optB86b-vdW predicts that B20 iron monosilicide (remark: without LO-TO splitting) has a highest-frequency Γ mode without LO–TO splitting of 470 cm-1. As measured, it has a highest zone-centre phonon of 454 cm⁻¹ (cubic B20, single crystal, 4 K, far-infrared reflectivity). revPBE+D3 gives wulfenite (PbMoO4) [I41/a] (remark: D3 may have made this false; without LO-TO splitting) a highest-frequency Γ mode without LO–TO splitting of 863 cm-1. When it is measured, the highest zone-centre phonon is 866 cm⁻¹ (powder, Raman). revPBE+D3 gives tenorite (cupric oxide) (remark: without LO-TO splitting) a highest-frequency Γ mode without LO–TO splitting of 528 cm-1. Experimentally, it has a highest zone-centre phonon of 633.5 cm⁻¹ (monoclinic tenorite, powder, in situ Raman). vdW-DF-cx predicts that wittichenite BiCu3S3 (remark: it relaxed far from the starting structure; without LO-TO splitting) has a highest-frequency Γ mode without LO–TO splitting of 353 cm-1. When BiCu3S3 (P212121) is measured, the highest zone-centre phonon is 331 cm⁻¹ (film, Raman). BEEF-vdW gives AlAs (aluminum arsenide) (remark: without LO-TO splitting) a highest-frequency Γ mode without LO–TO splitting of 346 cm-1. When it is measured, the highest zone-centre phonon is 363 cm⁻¹ (zinc blende, Raman). BEEF-vdW gives cubic boron arsenide [F-43m] (remark: without LO-TO splitting) a highest-frequency Γ mode without LO–TO splitting of 676 cm-1. Experiment gives it a highest zone-centre phonon of 698 cm⁻¹ (zinc blende, single crystal, 294 K, Raman spectroscopy). PBEsol, harmonic, on the crystal relaxed again in that gives Na2IrO3 (sodium iridate) [C2/m] (remark: without LO-TO splitting) a highest-frequency Γ mode without LO–TO splitting of 541 cm-1. PBE0 predicts that scheelite-type calcium molybdate [I41/a] (remark: without LO-TO splitting) has a highest-frequency Γ mode without LO–TO splitting of 928 cm-1. Experiment gives it a highest zone-centre phonon of 877 cm⁻¹ (Raman spectroscopy). LAK predicts that AlB2-type MgB2 [P6/mmm] (remark: without LO-TO splitting) has a highest-frequency Γ mode without LO–TO splitting of 720 cm-1. rVV10 predicts that Ta3N5 (tantalum(V) nitride) [Cmcm] (remark: without LO-TO splitting) has a highest-frequency Γ mode without LO–TO splitting of 863 cm-1. In the lab, Ta3N5 (orthorhombic Ta3N5, Cmcm) shows a highest zone-centre phonon of 910 cm⁻¹ (film, 300 K, Raman spectroscopy). revPBE gives zincblende aluminum nitride (remark: without LO-TO splitting) a highest-frequency Γ mode without LO–TO splitting of 626 cm-1. In experiments on AlN (F-43m), the highest zone-centre phonon is 646 cm⁻¹ (film, infrared spectroscopic ellipsometry). revPBE gives rutile magnesium fluoride [P42/mnm] (remark: without LO-TO splitting) a highest-frequency Γ mode without LO–TO splitting of 471 cm-1. Experimentally, it has a highest zone-centre phonon of 511.2 cm⁻¹ (rutile, single crystal, 300 K, Raman spectroscopy). revPBE+D3 predicts that hexagonal copper(II) sulfide (remark: without LO-TO splitting) has a highest-frequency Γ mode without LO–TO splitting of 465 cm-1. As measured, CuS (hexagonal covellite, P63/mmc) has a highest zone-centre phonon of 474.6 cm⁻¹ (powder, nanostructure, Raman spectroscopy). PBE+D3 gives AsCNb2 MAX phase [P63/mmc] (remark: without LO-TO splitting) a highest-frequency Γ mode without LO–TO splitting of 628 cm-1. MS2 predicts that TiS3 (titanium trisulfide) [P21/m] (remark: without LO-TO splitting) has a highest-frequency Γ mode without LO–TO splitting of 559 cm-1. As measured, it has a highest zone-centre phonon of 559 cm⁻¹ (Ag diatomic S-S stretch, Raman). BEEF-vdW predicts that CrBr3 (chromium tribromide) [R-3] (remark: without LO-TO splitting) has a highest-frequency Γ mode without LO–TO splitting of 278 cm-1. Experiment gives CrBr3 (R-3) a highest zone-centre phonon of 278 cm⁻¹ (rhombohedral BiI3 type, single crystal, Raman spectroscopy).